Computed values

At the PBEsol level, TaNb3As2P2 (space group Pmm2, No. 25) ([001] axis strained uniaxially by +1.2%) shows a volume of 16.4 Å³ per atom.
According to PBE, CoNiSi4 (space group P4/mmm) has a volume of 13.1 Å³ per atom.
According to PBEsol, TiO2 (space group P6222, No. 180) (-3% (11-20) biaxial strain) has a lowest optical phonon at the zone centre (negative if imaginary) of -69.35 cm⁻¹, a mean electronic relative permittivity of 3.673 and a long-wavelength refractive index (mean over directions) of 1.917. In the lab, unstrained TiO2 (phase not stated) shows a refractive index of 2.584 (single crystal). In the lab, unstrained TiO2 (rutile, P42/mnm) shows an electronic permittivity of 7 (single crystal, direction not clearly stated).
According to SCAN, InS (space group F-43m, No. 216) has a density of states within about 0.2 eV of the Fermi level of 0.567 states/eV per atom and a mean Fermi velocity of 4.751 10⁵ m/s.
At the r2SCAN level, ordered In0.5Ga0.5Se (space group I222, No. 23) (-0.75% (001) biaxial strain) shows a longest distance from Ga to its first shell of neighbours of 3.482 Å and a strain normal to the (001) plane of 0.596 %.
At the LDA level, Ga3P2Sb (space group P3m1) (on the lattice of In3P2Sb) (remark: doubtful: the k-mesh, or the interpolation on it, may be too coarse) shows a transverse speed of sound in a polycrystal of 2.444 km/s and an elastic Debye temperature of 263.1 K.
At the r2SCAN level, TlTaS3 (space group Pnma, No. 62) ([100] axis strained uniaxially by +0.75%) shows a calculated band gap of 0.77 eV. When unstrained TlTaS3 (chain structure of edge-sharing double octahedra, Pnma) is measured, the band gap is 0.78 eV (powder, optical measurement).
At the PBEsol level, W2MoN3 (space group P-6m2, No. 187) ([1-100] axis strained uniaxially by -3%) shows a lattice constant a of 2.788 Å, a lattice constant c of 8.676 Å, a density of 14.12 g/cm³, a mean distance to the nearest neighbour of 2.141 Å, a shortest distance from Mo to its first shell of neighbours of 2.196 Å and a longest distance from Mo to its first shell of neighbours of 2.221 Å.